monoclinic CoAsP [P2_1/c] by r2SCAN → shear modulus 122 GPa, Young's modulus 292 GPa
cubic Pd6Zn2B [Fm-3m] by r2SCAN → shear modulus 51 GPa, Young's modulus 138 GPa
rhombohedral Sr5Al9 [R-3m] by r2SCAN → shear modulus 35 GPa, Young's modulus 84 GPa
monoclinic Li2SnS3 [C2/c] by r²SCAN+rVV10 → shear modulus 36 GPa, Young's modulus 86 GPa
spinel zinc ferrite by r²SCAN+U → shear modulus 75 GPa, Young's modulus 198 GPa [experiment: shear modulus 62.5 GPa (single crystal, Hill average of ultrasonic elastic constants of Watanabe et al.)]
rhombohedral ordered ZnTe0.25Se0.75 [R3m] by r2SCAN → shear modulus 29 GPa, Young's modulus 74 GPa
B2 ScCd by r2SCAN → shear modulus 37 GPa, Young's modulus 96 GPa
monoclinic La3Co2Ga3 [C2/m] by r2SCAN → shear modulus 32 GPa, Young's modulus 82 GPa
orthorhombic Pd2Se [Pnma] by r2SCAN → shear modulus 16 GPa, Young's modulus 46 GPa
orthorhombic Nb2Ru3Pt3 [Pmmm] by r2SCAN → shear modulus 171 GPa, Young's modulus 429 GPa
tetragonal Zr4MnCu [P4/mcc] by r2SCAN → shear modulus 11 GPa, Young's modulus 31 GPa
Ge3Te4 [R-3m] by r²SCAN+D4 → shear modulus 8 GPa, Young's modulus 22 GPa
hexagonal HfFeGe [P-62m] by r2SCAN → shear modulus 85 GPa, Young's modulus 213 GPa
Mg2Cd3TeS4 [P21] by r2SCAN → shear modulus 17 GPa, Young's modulus 47 GPa
rhombohedral Ti2Ta2NbC5 [R3m] by r2SCAN → shear modulus 214 GPa, Young's modulus 519 GPa
A15 V3Pd [Pm-3n] by PBEsol → shear modulus 82 GPa, Young's modulus 217 GPa